First-principles data

| Formula | Symmetry | System | Method | Remark | Result | measured |
|---|---|---|---|---|---|---|
| Si2GeO6 | C222 | +2% biaxial strain in the (100) plane, other dimensions held | PBE+D3(BJ) | doubtful | directionally averaged hole effective mass (harmonic mean) 2.946 mₑ | - |
| Cs2SiF6 | Fm-3m | at 2.5 GPa | CHGNet 0.3.0 (machine-learned potential) | without LO-TO splitting | top zone-centre optical mode 655 cm⁻¹ | Cs2SiF6 (Fm-3m) at ambient pressure: highest zone-centre phonon = 723 cm⁻¹ (powder, infrared absorption in Nujol mull) |
| GeSi5N8 | I-4 | +4.5% biaxial strain in the (100) plane, other dimensions held | optB88-vdW | doubtful | directionally averaged hole effective mass (harmonic mean) 1.462 mₑ | - |
| InGaZnO4 | R3m | -3% uniaxial strain along [0001] | PBEsol | - | total energy per atom referenced to zero strain 5.929 meV/atom; axial stress under uniaxial loading (tensile positive) -5.178 GPa | - |
| ZrNbN2 | I41/amd | +3% biaxial strain in the (001) plane, other dimensions held | LDA | doubtful | total energy per atom referenced to zero strain 43.89 meV/atom | - |
| Hf3TiO8 | P2/m | at 3 GPa | r²SCAN | - | atomic volume 11.8 Å³ per atom | - |
| InGa5Sc2N8 | P-42m | -2% uniaxial strain along [001] | PBEsol | - | average transverse strain 0.804 % | - |
| GeSi4C5 | I-4m2 | - | PET-OMat-S (machine-learned potential) | - | lowest Γ-point phonon frequency excluding acoustic modes (imaginary reported as negative) 179.3 cm⁻¹ | - |
| AlN | F-43m | - | LDA | - | atomic volume 10.3 Å³ per atom | AlN (P63mc): volume = 10.43 Å³/atom (diffraction) |
| LaSi2TaO8 | I-4m2 | at 7.5 GPa | r²SCAN | - | atomic volume 11.4 Å³ per atom | - |
| PdPtCo2O4 | C2/m | +3% biaxial strain in the (100) plane, other dimensions held | PET-OMAD-S (machine-learned potential) | - | total energy per atom referenced to zero strain 26.69 meV/atom; mean in-plane stress σ_∥ (positive = tensile) 13.01 GPa | - |
| SnSi3 | Fmm2 | +1.8% shear strain between [100] and [001] | GFN1-xTB (tight binding) | - | lowest Γ-point phonon frequency excluding acoustic modes (imaginary reported as negative) 75.06 cm⁻¹ | - |
| Bi2RuFeO6 | R3 | - | PBEsol | doubtful | spin polarisation in the vicinity of the Fermi level 21.79 % | - |
| GaAlN2 | P3m1 | P3m1 order with 50% unlike pairs | r²SCAN | doubtful: it includes the strain energy of another functional's geometry | energy relative to the P3m1 ordering with 25% unlike pairs -0.303 meV/atom | - |
| MgZnHf2O6 | R3 | - | SevenNet-l3i5 (machine-learned potential) | - | lowest Γ-point phonon frequency excluding acoustic modes (imaginary reported as negative) 90.96 cm⁻¹ | - |
| KNaAl2Te4 | I422 | +3% uniaxial strain along [001], other dimensions held | PBEsol | - | lowest Γ-point phonon frequency excluding acoustic modes (imaginary reported as negative) 46.54 cm⁻¹ | - |
| Mg3FeSi2O8 | Pmc21 | +2% biaxial strain in the (001) plane | MACE-MPA-0 (machine-learned potential) | - | total energy per atom referenced to zero strain 6.633 meV/atom; mean in-plane stress σ_∥ (positive = tensile) 4.777 GPa | - |
| Fe2RuGa | Fm-3m | - | SevenNet-l3i5 (machine-learned potential) | - | atomic volume 13.1 Å³ per atom | - |
| Hf3ZrO8 | Pmm2 | +2.4% biaxial strain in the (100) plane, other dimensions held | PBE | - | calculated minimum direct band gap 4.402 eV | - |
| HfS2 | - | isolated sheet | rSCAN | - | VBM depth below vacuum 6.78 eV | - |
| B2 InLa | - | - | r2SCAN+SOC | - | electronic density of states near the Fermi level (within about 0.2 eV) 0.468 states/eV per atom; mean carrier speed at the Fermi energy 4.123 10⁵ m/s | - |
| Be3MgS2Se2 | R3m | - | PBE | - | m_e* 0.37 mₑ | - |
| V3Sb7 | Im-3m | on the lattice of Mo3Sb7 | LDA | - | electronic density of states near the Fermi level (within about 0.4 eV) 0.917 states/eV per atom | - |
| TiSiO4 | I-4 | - | MACE-MPA-0+D3(BJ) (machine-learned potential) | - | atomic volume 17.8 Å³ per atom | - |